spinel ZnCr2S4 (Fd-3m): theory against experiment

Bulk modulus. Measurements give 96 GPa (300 K, synchrotron powder XRD in a diamond anvil cell with helium). Calculations give 103 GPa with DFT (LDA), 88 GPa with rVV10, 83.4 GPa with PBE+U, 99.3 GPa with r2SCAN+D4, 98.6 GPa with SCAN, 93.1 GPa with r2SCAN, Reuss's bound at 300 K, 97.6 GPa with MS2, 90.9 GPa with rev-vdW-DF2, 86.8 GPa with DFT (PBE), 96.7 GPa with DFT (PBEsol), 96.9 GPa with PBE0, 101 GPa with r2SCAN0, 95.6 GPa with hybrid DFT (HSE06) and 96 GPa with DFT (r2SCAN).

Volume. In the lab it is 17.72 Å³/atom (diffraction). Calculations give 18.38 Å³/atom with revPBE, 17.95 Å³/atom with hybrid DFT (HSE06), 17.22 Å³/atom with DFT (PBEsol), 17.91 Å³/atom with PBE0, 18.39 Å³/atom with BEEF-vdW, 18.59 Å³/atom with LAK, 17.57 Å³/atom with optB86b-vdW, 17.7 Å³/atom with revTPSS, 18.04 Å³/atom with DFT (PBE), 17.88 Å³/atom with DFT (r2SCAN), 18.17 Å³/atom with MACE-MPA-0 (machine-learned potential), 16.45 Å³/atom with DFT (LDA), 18.19 Å³/atom with rVV10 and 18.04 Å³/atom with r2SCAN, at 300 K with vibrations.

Net moment. In the lab it is 0.8571 μB (saturation moment per atom, single crystal, in a saturating field, 1.5 K, pulsed-field magnetisation). Calculations give 0.857 μB/atom with DFT (r2SCAN), 0.857 μB/atom with hybrid DFT (HSE06), 0.857 μB/atom with DFT (PBE), 0.857 μB/atom with BLYP, 0.855 μB/atom with DFT (PBEsol), 0.856 μB/atom with revPBE, 0.857 μB/atom with PW91, 0.857 μB/atom with WC, 0.857 μB/atom with HSEsol, 0.857 μB/atom with B3LYP, 0.857 μB/atom with PBE0, 0.848 μB/atom with DFT (LDA), 0.857 μB/atom with SCAN and 0.857 μB/atom with optB88-vdW.